{"compound": "Yb3SnO", "space_group": "Pm-3m", "method": "SevenNet-l3i5 (machine-learned potential)", "shear modulus (Hill average) [GPa]": 38.27, "Young's modulus (Hill average) [GPa]": 96.36, "elastic constant C11 [GPa]": 117.6, "elastic constant C12 [GPa]": 41.08, "elastic constant C44 [GPa]": 38.30}
{"compound": "chalcopyrite cadmium tin arsenide", "space_group": "I-42d", "observed": "Young's modulus 75.3 GPa", "method": "SevenNet-l3i5 (machine-learned potential)", "shear modulus (Hill average) [GPa]": 16.24, "Young's modulus (Hill average) [GPa]": 43.78, "elastic constant C11 [GPa]": 64.73, "elastic constant C12 [GPa]": 40.71, "elastic constant C13 [GPa]": 39.55, "elastic constant C33 [GPa]": 62.53}
{"compound": "Ti2CoCu", "space_group": "P4/mmm", "method": "PET-OMat-S (machine-learned potential)", "shear modulus (Hill average) [GPa]": 27.36, "Young's modulus (Hill average) [GPa]": 77.11, "elastic constant C11 [GPa]": 159.5, "elastic constant C12 [GPa]": 133.6, "elastic constant C13 [GPa]": 130.4, "elastic constant C33 [GPa]": 165.5}
{"compound": "TaCr4C5", "space_group": "R-3m", "method": "PET-OMat-S (machine-learned potential)", "shear modulus (Hill average) [GPa]": 137.4, "Young's modulus (Hill average) [GPa]": 343.0, "elastic constant C11 [GPa]": 394.8, "elastic constant C12 [GPa]": 117.6, "elastic constant C13 [GPa]": 162.5, "elastic constant C33 [GPa]": 369.7}
{"compound": "SnPtS2Se2", "space_group": "Pm", "method": "MACE-MPA-0+D3(BJ) (machine-learned potential)", "shear modulus (Hill average) [GPa]": 22.00, "Young's modulus (Hill average) [GPa]": 55.99}
{"compound": "SrLaFe2O6", "space_group": "P4/mmm", "method": "MACE-MPA-0 (machine-learned potential)", "shear modulus (Hill average) [GPa]": 83.42, "Young's modulus (Hill average) [GPa]": 212.6, "elastic constant C11 [GPa]": 259.5, "elastic constant C12 [GPa]": 107.2, "elastic constant C13 [GPa]": 107.4, "elastic constant C33 [GPa]": 247.8}
{"compound": "Au3Cu3In2Sn", "space_group": "P3m1", "method": "SevenNet-0 (machine-learned potential)", "remark": "doubtful: it relaxed to a cell whose proportions differ from the given one's by over 8%", "shear modulus (Hill average) [GPa]": 7.32, "Young's modulus (Hill average) [GPa]": 21.22, "elastic constant C11 [GPa]": 95.39, "elastic constant C12 [GPa]": 72.31, "elastic constant C13 [GPa]": 59.91, "elastic constant C33 [GPa]": 69.92}
{"compound": "LiBe2SnGe", "space_group": "P4/nmm", "method": "PET-OMAD-S (machine-learned potential)", "shear modulus (Hill average) [GPa]": 21.88, "Young's modulus (Hill average) [GPa]": 58.89, "elastic constant C11 [GPa]": 85.94, "elastic constant C12 [GPa]": 58.70, "elastic constant C13 [GPa]": 33.15, "elastic constant C33 [GPa]": 157.5}
{"compound": "wurtzite copper(I) chloride", "observed": "CuCl (F-43m): Young's modulus 24.8 GPa; CuCl (zincblende, F-43m): shear modulus 8.78 GPa (Hill average from single-crystal stiffnesses, ultrasonic pulse)", "method": "GGA-PBE", "shear modulus (Hill average) [GPa]": 10.56, "Young's modulus (Hill average) [GPa]": 29.54, "elastic constant C11 [GPa]": 60.56, "elastic constant C12 [GPa]": 41.68, "elastic constant C13 [GPa]": 39.45}
{"compound": "WMoRu6", "space_group": "P-6m2", "method": "PET-OMAD-S (machine-learned potential)", "shear modulus (Hill average) [GPa]": 141.6, "Young's modulus (Hill average) [GPa]": 367.8, "elastic constant C11 [GPa]": 491.3, "elastic constant C12 [GPa]": 222.3, "elastic constant C13 [GPa]": 184.7, "elastic constant C33 [GPa]": 571.9}
{"compound": "InGa2Al2Sb5", "space_group": "Cm", "method": "PET-OMAD-S (machine-learned potential)", "shear modulus (Hill average) [GPa]": 25.19, "Young's modulus (Hill average) [GPa]": 64.30}
{"compound": "Zn3CdS3Se", "space_group": "Amm2", "method": "GGA-PBE", "shear modulus (Hill average) [GPa]": 25.82, "Young's modulus (Hill average) [GPa]": 67.77, "Poisson's ratio (Hill average)": 0.313, "longitudinal speed of sound in a polycrystal [km/s]": 4.596, "transverse speed of sound in a polycrystal [km/s]": 2.400}
{"compound": "wurtzite aluminum phosphide", "method": "GGA-PBE", "shear modulus (Hill average) [GPa]": 45.66, "Young's modulus (Hill average) [GPa]": 115.7, "elastic constant C11 [GPa]": 150.0, "elastic constant C12 [GPa]": 56.20, "elastic constant C13 [GPa]": 40.85}
{"compound": "calcium metasilicate (CaSiO3)", "space_group": "Pm-3m", "system": "constrained to the PbSiO3 lattice", "method": "GGA-PBEsol", "shear modulus (Hill average) [GPa]": 112.7, "Young's modulus (Hill average) [GPa]": 267.1, "elastic constant C11 [GPa]": 224.4, "elastic constant C12 [GPa]": 99.71, "elastic constant C44 [GPa]": 167.4}
{"compound": "WC-type niobium nitride", "observed": "NbN (hexagonal epsilon-NbN, P63/mmc): shear modulus 200.5 GPa (ceramic, 300 K, ultrasonic interferometry); NbN (hexagonal): Young's modulus 480 GPa", "method": "PET-MAD-S 1.6 (machine-learned potential)", "shear modulus (Hill average) [GPa]": 195.2, "Young's modulus (Hill average) [GPa]": 465.5, "energy relative to the I41md structure [meV/atom]": -30.91}
{"compound": "Ta2Nb2CrWN6", "space_group": "P-6", "method": "PET-OMat-S (machine-learned potential)", "shear modulus (Hill average) [GPa]": 124.6, "Young's modulus (Hill average) [GPa]": 324.8, "elastic constant C11 [GPa]": 421.1, "elastic constant C12 [GPa]": 219.9, "elastic constant C13 [GPa]": 171.0, "elastic constant C33 [GPa]": 519.0}
{"compound": "Fe4Ni", "space_group": "Fmmm", "method": "PET-OMat-S (machine-learned potential)", "shear modulus (Hill average) [GPa]": 58.93, "Young's modulus (Hill average) [GPa]": 156.4, "Poisson's ratio (Hill average)": 0.327, "longitudinal speed of sound in a polycrystal [km/s]": 5.284, "transverse speed of sound in a polycrystal [km/s]": 2.680, "elastic Debye temperature [K]": 397.1}
{"compound": "Al2NP", "space_group": "P3m1", "method": "PET-OMat-S (machine-learned potential)", "shear modulus (Hill average) [GPa]": 58.30, "Young's modulus (Hill average) [GPa]": 149.4, "elastic constant C11 [GPa]": 183.2, "elastic constant C12 [GPa]": 62.19, "elastic constant C13 [GPa]": 76.33, "elastic constant C33 [GPa]": 239.5}
{"compound": "CuAu-ordered InGaP2", "space_group": "P-4m2", "method": "WC", "shear modulus (Hill average) [GPa]": 38.88, "Young's modulus (Hill average) [GPa]": 98.82, "elastic constant C11 [GPa]": 131.5, "elastic constant C12 [GPa]": 28.86, "elastic constant C13 [GPa]": 54.13}
{"compound": "Na4GeO3", "space_group": "Cc", "method": "MACE-MPA-0 (machine-learned potential)", "shear modulus (Hill average) [GPa]": 21.06, "Young's modulus (Hill average) [GPa]": 53.66, "Poisson's ratio (Hill average)": 0.274, "longitudinal speed of sound in a polycrystal [km/s]": 4.946, "transverse speed of sound in a polycrystal [km/s]": 2.760, "elastic Debye temperature [K]": 363.4}
{"compound": "K2NiF4-type strontium orthotitanate", "method": "WC", "shear modulus (Hill average) [GPa]": 83.57, "Young's modulus (Hill average) [GPa]": 209.1, "elastic constant C11 [GPa]": 271.2, "elastic constant C12 [GPa]": 67.32, "elastic constant C13 [GPa]": 83.02}
{"compound": "KBeN", "space_group": "Cmce", "method": "GGA-PBEsol", "shear modulus (Hill average) [GPa]": 46.13, "Young's modulus (Hill average) [GPa]": 108.1, "Poisson's ratio (Hill average)": 0.172, "longitudinal speed of sound in a polycrystal [km/s]": 6.746, "transverse speed of sound in a polycrystal [km/s]": 4.247}
{"compound": "t-hafnium oxide", "observed": "HfO2 (P21/c): shear modulus 109.2 GPa (powder, sonic resonance at room temperature); HfO2 (monoclinic, P21/c): Young's modulus 240 GPa (298 K)", "method": "GGA-PBEsol", "shear modulus (Hill average) [GPa]": 77.97, "Young's modulus (Hill average) [GPa]": 207.8, "elastic constant C11 [GPa]": 402.4, "elastic constant C12 [GPa]": 245.0, "elastic constant C13 [GPa]": 70.81}
{"compound": "Sn4S5Se3", "space_group": "Cm", "method": "PET-MAD-S 1.6 (machine-learned potential)", "shear modulus (Hill average) [GPa]": 25.93, "Young's modulus (Hill average) [GPa]": 64.95, "Poisson's ratio (Hill average)": 0.253, "longitudinal speed of sound in a polycrystal [km/s]": 4.017, "transverse speed of sound in a polycrystal [km/s]": 2.311, "elastic Debye temperature [K]": 261.8}
{"compound": "Co2PtNiSi4", "space_group": "Pm", "method": "MACE-MPA-0 (machine-learned potential)", "shear modulus (Hill average) [GPa]": 83.41, "Young's modulus (Hill average) [GPa]": 217.1}
{"compound": "CoIrSi2", "space_group": "P2_1", "method": "MACE-MPA-0 (machine-learned potential)", "shear modulus (Hill average) [GPa]": 109.0, "Young's modulus (Hill average) [GPa]": 287.9, "Poisson's ratio (Hill average)": 0.321, "longitudinal speed of sound in a polycrystal [km/s]": 6.263, "transverse speed of sound in a polycrystal [km/s]": 3.217, "elastic Debye temperature [K]": 467.1}
{"compound": "ruthenium monosilicide (RuSi)", "space_group": "P2_13", "system": "constrained to the CoSi lattice", "method": "GGA-PBE", "shear modulus (Hill average) [GPa]": 193.2, "Young's modulus (Hill average) [GPa]": 515.9, "elastic constant C11 [GPa]": 764.3, "elastic constant C12 [GPa]": 401.1, "elastic constant C44 [GPa]": 201.3}
{"compound": "BeZn2S2Se", "space_group": "P3m1", "method": "PET-OMAD-S (machine-learned potential)", "shear modulus (Hill average) [GPa]": 35.81, "Young's modulus (Hill average) [GPa]": 92.73, "elastic constant C11 [GPa]": 126.0, "elastic constant C12 [GPa]": 50.17, "elastic constant C13 [GPa]": 43.17, "elastic constant C33 [GPa]": 153.9}
{"compound": "Ti2VCN2", "space_group": "Imm2", "method": "PET-MAD-S 1.6 (machine-learned potential)", "shear modulus (Hill average) [GPa]": 153.0, "Young's modulus (Hill average) [GPa]": 385.2}
{"compound": "SnSiC2", "space_group": "P3m1", "method": "MACE-MPA-0 (machine-learned potential)", "shear modulus (Hill average) [GPa]": 82.47, "Young's modulus (Hill average) [GPa]": 212.7, "elastic constant C11 [GPa]": 282.2, "elastic constant C12 [GPa]": 107.3, "elastic constant C13 [GPa]": 95.00, "elastic constant C33 [GPa]": 363.0}
{"compound": "PdNi3Ge4", "space_group": "Pm", "method": "PET-OMat-S (machine-learned potential)", "shear modulus (Hill average) [GPa]": 48.38, "Young's modulus (Hill average) [GPa]": 129.0, "Poisson's ratio (Hill average)": 0.334, "longitudinal speed of sound in a polycrystal [km/s]": 4.845, "transverse speed of sound in a polycrystal [km/s]": 2.421, "elastic Debye temperature [K]": 332.3}
{"compound": "Li2MnCl4", "space_group": "Cmmm", "method": "PET-OMat-S (machine-learned potential)", "shear modulus (Hill average) [GPa]": 12.24, "Young's modulus (Hill average) [GPa]": 31.28}